Calculated properties

Within AM05, beta-strontium cyanamide is found to have an atomic volume of 17 Å^3/atom. Experimentally, it has a volume of 17.12 Å³/atom (293 K, diffraction). Within rev-vdW-DF2, AgBrCl (P2₁/m) is found to have a D(E) averaged from about 0.2 eV below to about 0.2 eV above EF of 0.715 states/eV per atom.